[r2SCAN+rVV10] Sr4SeS3 [Cmmm, #65]: mean atomic volume = 28.0 Å3/atom
[PBEsol] Y4ZnGe3 (yttrium zinc germanide) [P4/mmm, #123]: mean atomic volume = 21.7 Å3/atom
[PET-MAD-S 1.6 (machine-learned potential)] CaAl2C2 (calcium aluminum carbide) [P-3m1, #164]: mean atomic volume = 13.1 Å3/atom
[HSE06] AlNbO4 (aluminum niobium oxide) [Pnc2, #30], +1.6% axial strain in the [100] direction: mean atomic volume = 10.1 Å3/atom
[GFN1-xTB (tight binding)] In3Al2P4Bi [R3m, #160]: mean atomic volume = 27.0 Å3/atom
[PBEsol] Ti-Nb-Cu-Al compound TiNb3Cu2Al6 [R3m, #160]: mean atomic volume = 14.9 Å3/atom
[LDA] antiperovskite Ca3SnO [Pm-3m, #221]: mean atomic volume = 20.8 Å3/atom [measured: volume 22.59 Å³/atom (diffraction)]
[r2SCAN] wurtzite BeS [P63mc, #186]: mean atomic volume = 14.5 Å3/atom